DFT results

Crystal, Theory, Atomic volume [A^3/atom], lab value
InP, PET-OMat-S (machine-learned potential), 26.5, volume = 25.27 Å³/atom (diffraction)